* LiCd2GaO4 in I-42m, cell parameters taken from LiZn2GaO4: HSE06 lowest optical-branch frequency at the BZ center (negative for an imaginary mode) 111.0 1/cm
* Ti2Co in I4/mcm: HSE06 lowest optical-branch frequency at the BZ center (negative for an imaginary mode) 148.2 1/cm
* ZnCdSSe in Cm: HSE06 calculated band gap 2.10 eV; vs measured: Cd0.5Zn0.5S0.5Se0.5 (wurtzite, P63mc): band gap = 2.45 eV (film, 300 K, optical transmission)
* HfTiSb in P4/nmm: LDA atomic volume 19.1 A^3/atom
* PtCoO2 delafossite, shear strain of +1.5% between the [1-100] and [11-20] directions: r²SCAN nearest-neighbor distance averaged over all atoms 1.918 Å, minimum first-shell distance around O 1.890 Å, longest O–X distance (X = first-shell neighbor) 2.000 Å
* RaCd2As2 in P-3m1: PBEsol bulk modulus B 50 GPa
* BeAg2SnSe4 in I-4: r²SCAN orientationally averaged effective hole mass (harmonic average) 0.347 m_0
* ordered Ga0.6Al0.4P0.8Sb0.2 in R3m: PET-OMAD-S (machine-learned potential) atomic volume 21.7 A^3/atom
* Fe2Pt in Cmmm, cell parameters taken from Fe2Co: vdW-DF2 calculated band gap 0.00 eV
* TiPtSSe3 in Pm, ε_biax = +1.5% in the (100) plane: r2SCAN+D3(BJ) a 5.796 Å, b 3.637 Å, length of lattice vector c 6.045 Å, crystallographic density D_x 6.672 g/cm3, nearest-neighbor distance averaged over all atoms 2.430 Å, minimum first-shell distance around Ti 2.299 Å
* ZrTaSeTe3 in P3m1: vdW-DF3-opt2 average DOS within approximately ±0.2 eV of the Fermi level 0.530 states/eV per atom
* SrLuCuSe2S in Cmc2_1: r²SCAN formation energy per atom -1.81 eV/atom